Crystal & Space group & Case & experiment & Theory & Remark & Result \\
\hline
Au2In2TeSe3 & C2 & - & - & MACE-MPA-0 (machine-learned potential) & - & ΔH$_f$ -0.31 eV/atom \\
HfNb$_3$S$_6$ & R$\bar{3}$ & - & - & PBEsol+DMFT & - & largest persistent d-electron local moment in the paramagnet 0.000 μB; largest instantaneous d-shell magnetic moment 1.655 μB \\
NiO$_2$F$_2$ & P$\bar{1}$ & - & - & DD-r2SCANH & - & theoretical direct gap E$_g$,dir 2.365 eV \\
hafnium monosulfide & P6$_3$/mmc & cell parameters taken from TiS & - & HSEsol & - & near-Fermi-level density of states (DOS, window half-width ≈ 0.2 eV) 0.277 states/eV per atom; average Fermi velocity 5.277 10⁵ m/s \\
Al$_6$P$_3$AsSb$_2$ & P3m1 & - & - & mBEEF & - & direction-averaged hole mass m$_h$ (harmonic mean) 0.313 m₀ \\
Cs$_2$CdZn$_2$O$_4$ & C2/m & - & - & r2SCAN meta-GGA & - & V/N 17.4 Å³/atom \\
MgZnCdSnSe$_4$ & I$\bar{4}$ & - & - & MACE-MPA-0 (machine-learned potential) & - & V/N 29.9 Å³/atom \\
ordered Pb$_2$Ge$_{1.5}$Si$_{1.5}$ & Imm2 & cell parameters taken from Sn$_4$Ge$_3$Si$_3$ & - & HISS & - & near-Fermi-level density of states (DOS, window half-width ≈ 0.2 eV) 0.090 states/eV per atom \\
Nb$_2$CrMn & Fm$\bar{3}$m & - & - & DFT-LDA & - & lowest optical phonon frequency at Γ (imaginary shown as negative) 242.1 1/cm \\
GaAl$_3$P$_2$Sb$_2$ & P$\bar{4}$m2 & - & - & r2SCAN meta-GGA & - & ΔH$_f$ -0.43 eV/atom \\
barium nickelate & P6$_3$mc & biaxially strained by -1% in the (0001) plane & unstrained BaNiO3 (P63mc): volume 13.20 Å³/atom (diffraction) & GGA-PBEsol & - & V/N 12.7 Å³/atom \\
VTaSi & P4/nmm & - & - & PET-OMAD-S (machine-learned potential) & doubtful: the cell is unstable against strain in DFT & elastic stiffness coefficient c$_{11}$ 183.1 GPa; elastic stiffness coefficient c$_{12}$ 225.2 GPa; elastic stiffness coefficient c$_{13}$ 99.48 GPa; elastic stiffness coefficient c$_{33}$ 379.3 GPa; elastic stiffness coefficient c$_{44}$ 61.16 GPa \\
ScRhCuZn & F$\bar{4}$3m & - & - & PET-OMAD-S (machine-learned potential) & without LO-TO splitting & highest-frequency Γ mode without LO–TO splitting 252 1/cm \\
PbTaNbO$_6$ & Cm & - & - & r2SCAN meta-GGA & - & ΔH$_f$ -2.65 eV/atom \\
CH5NO2 & Pc & - & - & r2SCAN+D3(BJ) & - & lowest optical phonon frequency at Γ (imaginary shown as negative) 57.69 1/cm \\
InAlO$_3$ & P2$_1$/m & - & - & GGA-PBEsol & - & V/N 12.6 Å³/atom \\